First-principles data

When vacancy-ordered double perovskite Rb2SnCl6 in Fm-3m (+2% uniaxial strain along [001], other dimensions held) is calculated with DFT-HSE06, the calculated energy band gap is 3.87 eV. In experiments on unstrained Rb2SnCl6 (Fm-3m), the optical gap is 4.42 eV (powder, diffuse reflectance).